DFT results

[PBE] Li2AgCl3 in Immm, +0.8% biaxial strain in the (100) plane: hole eff. mass (directional harmonic avg.) = 1.348 m_e
[PET-OMAD-S (machine-learned potential)] La1 O1 P1 Zn1 in P4/nmm, (100)-plane biaxial strain: -1%: cell volume per atom = 17.2 Å^3/atom
[r2SCAN0] Ga1 O6 Ta1 Ti1 in P42nm, at a pressure of 2.5 GPa: theoretical VBM–CBM gap = 4.55 eV
[optB88-vdW] Mo3 N4 W1 in C2/m, uniaxial strain ε = +3% along [010]: density of electronic states g(E) within roughly 0.2 eV on either side of the Fermi level = 0.446 states/eV per atom
[SevenNet-0 (machine-learned potential)] zinc-blende GaN, at a pressure of 6 GPa: cell volume per atom = 11.4 Å^3/atom; vs experiment: GaN (P63mc) at ambient pressure: volume = 11.52 Å³/atom (diffraction)
[LDA] B2 TiCo in Pm-3m: net magnetization = 0.25 Bohr magnetons per atom
[PBEsol] Cu5 Pt1 in C2/m: cell volume per atom = 12.1 Å^3/atom
[PBEsol] Ta2NbN3 in Pmm2, +3% uniaxial strain along [010], other dimensions held: mean nearest-neighbor separation = 2.088 angstrom, shortest Ta nearest-neighbour distance = 2.032 angstrom, longest Ta bond length in the first coordination shell = 2.182 angstrom
[MS2] Sn1 Te1 in P63/mmc, wurtzite input cell: theoretical VBM–CBM gap = 0.39 eV; vs experiment: Sn1 Te1 (rock salt): band gap = 0.18 eV (300 K, direct)
[LAK] Ruddlesden-Popper Ba3Zr2S7 in I4/mmm (remark: doubtful: it includes the strain energy of another functional's geometry): E_form = -2.18 eV per atom
[mBJ] Al2 Lu1 O6 Y1 in P-3m1: theoretical min. direct gap = 5.686 eV
[PBE+U] Ba3Co2O5 in Immm: largest single-site spin moment (m_max) = 2.540 μB
[PBE+D3(BJ)] Ga1 In2 S2 Te2 in Pm, +3% [100] uniaxial strain, lateral dimensions fixed: mean nearest-neighbor separation = 2.592 angstrom, shortest Ga nearest-neighbour distance = 2.268 angstrom, longest Ga bond length in the first coordination shell = 3.174 angstrom
[PBEsol] Au1 Ti1 in Pm-3m, with the lattice vectors of TiPd: theoretical VBM–CBM gap = 0.00 eV
[PBEsol] Pb1 Ta3 in Pm-3n: E_form = 0.24 eV per atom
[r²SCAN] ferroelectric LiTaO3: compression modulus = 134 GPa; vs experiment: bulk modulus = 126.36 GPa (trigonal, 298 K, adiabatic, Hill average of single-crystal elastic constants)
[PBE] TaNb4C5 in R-3m, +0.75% shear strain between [11-20] and [0001]: theoretical VBM–CBM gap = 0.00 eV
[PBEsol] PtSe in Fm-3m: volumetric mass density = 12.87 g/cm3, mean nearest-neighbor separation = 2.605 angstrom, unit-cell parameter a = 5.210 angstrom, min. NN distance for Pt = 2.605 angstrom
[PBE] Hf1 S6 Sn1 Zr1 in P3m1: E_form = -0.86 eV per atom
[HSE06@PBE] Al2S3 in P-3m1: theoretical VBM–CBM gap = 1.92 eV; vs experiment: Al2S3 (wurtzite): band gap = 4.1 eV (298 K)
[PBEsol] SiO2 in P6222, +1.5% biaxial strain in the (0001) plane: unit-cell parameter a = 5.160 angstrom, cell length c = 5.461 angstrom, volumetric mass density = 2.377 g/cm3, mean nearest-neighbor separation = 1.621 angstrom, shortest Si nearest-neighbour distance = 1.621 angstrom, longest Si bond length in the first coordination shell = 1.621 angstrom; vs experiment: unstrained SiO2 (β-quartz (high temperature), P6222): a = 4.999, c = 5.457 Å (high-temperature phase); unstrained SiO2 (β-quartz, P6222): density = 2.53 g/cm³ (high-temperature phase)
[PBE] Ga1 In1 P2 in P3m1: theoretical min. direct gap = 0.680 eV; vs experiment: Ga1 In1 P2 (alloy, F-43m): band gap = 1.9 eV (295 K)
[LDA] Ga2 In1 Mn9 in P-62m: density of electronic states g(E) within roughly 0.4 eV on either side of the Fermi level = 1.183 states/eV per atom, degree of spin polarisation around E_F = -11.01 %, largest single-site spin moment (m_max) = 0.682 μB
[SevenNet-l3i5 (machine-learned potential)] WNiAl3 in I4mm, at 10 GPa: cell volume per atom = 13.2 Å^3/atom